DFT results

Compound	Symmetry	System	Theory	Remark	Result	expt.
cubic Cu4RuNb	F-43m, No. 216	-	r2SCAN meta-GGA	-	lattice constant a 6.714 Å	-
IrSiTe	P21/c	(100) surface, 11.5 Å film	GGA-PBEsol	-	theoretical band gap 0.28 eV	-
trigonal Bi2PtNi	P-3m1, No. 164	(11-20) face, 8.5 Å thick	N12	-	work function 3.96 eV	-
orthorhombic TiTe	Pnma, No. 62	(001) face, 10.0 Å thick	HISS+SOC	doubtful: it includes the strain energy of another functional's geometry	surface energy 0.66 J/m2	-
orthorhombic InSc2Y3N6	Pmm2, No. 25	-	SCAN	-	formation energy -1.70 eV/atom	-
gamma-MnO2	C2/m, No. 12	-	GGA-PBEsol	not the ground state	largest spin moment on one atom 2.538 μB	MnO2 (P42/mnm): ordered moment = 2.34 μB (for Mn)
orthorhombic IrMn3Ti2Hf2	Pmmm, No. 47	-	SevenNet-0 (machine-learned potential)	-	volume 15.0 Å³/atom	-
hexagonal YHBrI	P63mc, No. 186	-	HSE06+D3	-	volume 24.8 Å³/atom	-
rhombohedral PdIr2Y4	R-3m, No. 166	(10-11) face, 8.2 Å thick	HSE06 hybrid DFT	-	work function 2.72 eV	-
tetragonal Nb2Ba3S7	I4/mmm, No. 139	neutral Ba vacancy (VBa) (12-fold site), 24-atom simulation cell	r2SCAN+SOC	doubtful: the average over energy may be far from the value at the Fermi level itself, and can even change the other way	density of states within about 0.4 eV of the Fermi level 0.236 states/eV per atom	-
tetragonal Ga2In3As2Sb3	I-4m2, No. 119	(100) face, 4.4 Å thick	HISS	-	theoretical band gap 1.17 eV	-
cubic Au7Ca	Fm-3m, No. 225	-	MS1	-	density of states within about 0.4 eV of the Fermi level 0.334 states/eV per atom	-